Simulation summary

Formula  Symmetry  Case  expt.  Method  Remark  Result
K₂HF  #123  (110) in-plane biaxial strain of +3%, no out-of-plane cell relaxation  -  HSE06  -  calculated VBM–CBM gap 5.03 eV
Pt₅Pd₂NiSi₈  #6  [010] axis strained uniaxially by +2.4%  -  PET-OMat-S (machine-learned potential)  -  energy difference ΔE with respect to the unstrained lattice 3.095 meV atom⁻¹; uniaxial tensile stress (negative in compression) 2.826 GPa
Cs₃RbCl₄  #65  under biaxial strain of -1% in the (001) plane  -  PET-OMat-S (machine-learned potential)  -  cell volume per atom 35.4 A^3/atom
ScYN2  P3m1  -  -  PBE  -  total (electronic + ionic) dielectric constant 17.1
Pb₂HfRuO₆  #123  at a pressure of 9 GPa  -  PBE  -  net magnetization 0.15 μ_B/atom
wurtzite zinc telluride  #186  -  volume = 27.59 Å³/atom (diffraction)  PBEsol+D3  -  cell volume per atom 27.0 A^3/atom
AlB₇N₈  #44  -  -  PBE+D3(BJ)  -  calculated direct gap Eg,dir 2.843 eV
ScAlN₂  #8  +3% [001] uniaxial strain, lateral dimensions fixed  -  PBE  -  average electron effective mass 1.45 mₑ
ZrPtS₂Se₂  #6  -  -  r2SCAN+D3(BJ)  -  ΔHf -1.02 eV atom⁻¹
rock salt titanium(III) nitride  -  -  volume = 9.49 Å³/atom (diffraction)  PBEsol  -  cell volume per atom 9.3 A^3/atom
TaNb  #65  -  -  PBEsol  -  cell volume per atom 17.6 A^3/atom
B₅AsSb₄  #160  -  -  PET-OMAD-S (machine-learned potential)  without LO-TO splitting  highest-frequency Γ mode without LO–TO splitting 648 1/cm
InAl₅Sb₆  #157  -  -  PBE  without LO-TO splitting  highest-frequency Γ mode without LO–TO splitting 304 1/cm
TiReS2Te2  P-6m2  -  -  r2SCAN+D3(BJ)  -  D(E) averaged from about 0.2 eV below to about 0.2 eV above EF 0.770 states/eV per atom
TiGeC₂  #186  under biaxial strain of -0.8% in the (0001) plane  -  GW (G0W0 from PBE)  -  calculated direct gap Eg,dir 1.674 eV
wurtzite AlSb  P63mc  -1.2% biaxial strain in the (11-20) plane  unstrained AlSb (F-43m): volume = 28.86 Å³/atom (diffraction)  PBE  -  cell volume per atom 29.8 A^3/atom
TiSiC₂  #186  at a pressure of 8 GPa  -  PBEsol  -  cell volume per atom 11.2 A^3/atom
Ba₂PbTi₃O₉  #123  at a pressure of 5 GPa  -  PBE  -  average electron effective mass 0.63 mₑ
CoFe  #65  -  CoFe (Pm-3m): ordered moment = 2.8 μB (for Fe, ordered alloy, approximate, neutron diffraction and magnetization)  LAK  -  D(E) averaged from about 0.2 eV below to about 0.2 eV above EF 0.436 states/eV per atom; average electron speed at the Fermi level 6.040 10⁵ m/s; spin polarization ratio near the Fermi energy -49.54 %; maximum spin magnetic moment on a single atom 2.857 μB
Cr₄ZnSiC₂  #187  under biaxial strain of -1.6% in the (0001) plane  -  PET-OMAD-S (machine-learned potential)  -  energy difference ΔE with respect to the unstrained lattice 5.615 meV atom⁻¹; average in-plane stress (tensile positive) -5.408 GPa
InAlPBi  #25  -  -  PBE  -  lowest q = 0 optical phonon frequency ν_opt (minus sign if imaginary) 47.03 1/cm
Cd₄TeS₃  #215  [111] axis strained uniaxially by +2.4%  -  PET-MAD-S 1.6+D3(BJ) (machine-learned potential)  -  lowest q = 0 optical phonon frequency ν_opt (minus sign if imaginary) 42.53 1/cm
BaSrCd₄As₄  #164  at a pressure of 1 GPa  -  PBE  -  cell volume per atom 26.8 A^3/atom
Mg₂CdHg₂S₅  #119  -  -  LDA  -  calculated VBM–CBM gap 0.84 eV
Pt₃Ni₅Ge₃Si₅  #6  -  -  SevenNet-l3i5 (machine-learned potential)  -  cell volume per atom 13.9 A^3/atom
CrOCl  -  sheet, +2.4% biaxial strain in its plane  -  r2SCAN  -  net magnetization 1.00 μ_B/atom
Sn2SSe  P4/mmm  +1.6% uniaxial strain along [100]  -  PBEsol  without LO-TO splitting  highest-frequency Γ mode without LO–TO splitting 98 1/cm
Co2Ni2Cu4Al7  P3m1  -3.6% biaxial strain in the (0001) plane  -  EAM (force field)  doubtful: it relaxed to a cell whose proportions differ from the given one's by over 8%  cell volume per atom 14.7 A^3/atom
copper(I) gallium oxide  #156  under biaxial strain of -0.5% in the (0001) plane  -  PBE+D3(BJ)  -  net magnetization 0.03 μ_B/atom
W₃MoSe₈  #187  [11-20] axis strained uniaxially by +3%  -  GFN1-xTB (tight binding)  -  cell volume per atom 19.4 A^3/atom
MgCdCl4  -  sheet  -  PBE  -  conduction band minimum below the vacuum level 3.51 eV
Zn₃S₂Se  #8  -  -  r2SCAN  -  shortest center-to-vertex distance in the Se coordination polyhedron 2.417 angstrom; distance from selenium to the furthest atom in its first coordination sphere 2.447 angstrom